Ba3Lu4O9 (R3): calculated and measured properties

Volume. Calculations give 15.86 Å³/atom with DFT-PBEsol, 16.05 Å³/atom with r2SCAN0, 16.52 Å³/atom with DFT-PBE, 16.23 Å³/atom with DFT-HSE06, 16.04 Å³/atom with CHGNet 0.3.0+D3(BJ) (machine-learned potential), 16 Å³/atom with r2SCAN+D3(BJ), 16.41 Å³/atom with MACE-MPA-0 (machine-learned potential), 16.35 Å³/atom with PET-OMat-S (machine-learned potential), 16.15 Å³/atom with DFT-r2SCAN, 16.34 Å³/atom with mBEEF, 16.07 Å³/atom with MACE-MPA-0+D3(BJ) (machine-learned potential), 15.96 Å³/atom with r2SCAN+rVV10 and 15.64 Å³/atom with PBEsol+D3(BJ). In the lab it is 16.24 Å³/atom (diffraction).